Calculated properties

1. AgAlSTe [Cc, no. 9]: PET-OMat-S (machine-learned potential) volume 26 Å3/atom
2. Fe3Ga2Ge4 [Cmcm]: DFT-r2SCAN (remark: doubtful) volume 14 Å3/atom
3. La3PdGe3 [Imm2]: PET-OMat-S (machine-learned potential) volume 26 Å3/atom
4. AsLi2S3SeTl [Cm, no. 8]: DFT-HSE06 volume 24 Å3/atom
5. Bi2CaNbO8 [Cmmm, no. 65]: SevenNet-0 (machine-learned potential) volume 14 Å3/atom
6. B2Hf3 [P4/mbm, no. 127]: HISS volume 15 Å3/atom
7. HfLi2S4Zn [P-42m, no. 111]: SevenNet-0 (machine-learned potential) volume 22 Å3/atom
8. tungsten dinitride [P6_422, no. 181]: DFT-PBEsol volume 21 Å3/atom [expt.: WN2 (R-3m): volume 13.18 Å³/atom (diffraction)]
9. Au3Hf2 [P4/nmm, no. 129]: r2SCAN+D3(BJ) volume 18 Å3/atom
10. MgPb5S2Se3Te [I4mm, no. 107]: PET-OMat-S (machine-learned potential) volume 29 Å3/atom
11. CuGaIrZr [F-43m, no. 216]: DFT-r2SCAN volume 16 Å3/atom
12. TaCo [P21/m]: DFT-r2SCAN volume 14 Å3/atom
13. GaIn4N6Sc [Pmm2, no. 25]: DFT-r2SCAN volume 15 Å3/atom
14. Ge2Ni2Pd4Si [Amm2, no. 38]: PET-OMat-S (machine-learned potential) volume 14 Å3/atom
15. InGaAs2 [P-4m2]: DFT-HSE06 volume 26 Å3/atom
16. Al2AsIn4P3Sb2 [R3, no. 146]: DFT-r2SCAN volume 27 Å3/atom
17. Ag2BeSiTe4 [I-4, no. 82]: LAK volume 30 Å3/atom
18. AlGa4Sb3Se3 [Pmm2, no. 25]: PET-OMat-S (machine-learned potential) volume 30 Å3/atom
19. GaSi2Ti2 [C2/m, no. 12]: DFT-r2SCAN volume 15 Å3/atom
20. NiAuBi3 [P21/m]: DFT-r2SCAN volume 25 Å3/atom
21. CuMo2Ni2Pt6W [Cmmm, no. 65]: DFT-PBEsol volume 14 Å3/atom
22. strontium manganite [Pm-3m, no. 221]: PET-OMat-S (machine-learned potential) volume 12 Å3/atom [expt.: SrMnO3 (P63/mmc): volume 11.64 Å³/atom (diffraction)]
23. C8CoRu3Sc4 [I-42m, no. 121]: SevenNet-0 (machine-learned potential) volume 11 Å3/atom
24. O2SrTl2 [R-3m, no. 166]: vdW-DF-cx volume 21 Å3/atom
25. Rh3Sn [Fmmm, no. 69]: DFT-HSE06 volume 15 Å3/atom
26. CaGePd2Si [I4mm, no. 107]: DFT-r2SCAN volume 18 Å3/atom
27. Au3HfHgLi [Cm, no. 8]: DFT-HSE06 volume 18 Å3/atom
28. HgP2 [P4_32_12, no. 96]: SevenNet-l3i5 (machine-learned potential) volume 24 Å3/atom
29. Al3InO16W4 [P-1, no. 2]: DFT-PBEsol volume 11 Å3/atom
30. As2Au2K3Na [Pm, no. 6]: DFT-PBEsol volume 27 Å3/atom
31. Cu2O3Si [Cmc2_1, no. 36]: DFT-r2SCAN (remark: doubtful: it relaxed to a cell whose proportions differ from the given one's by over 8%) volume 12 Å3/atom
32. Au5CoSn2 [Pm, no. 6]: DFT-PBEsol volume 18 Å3/atom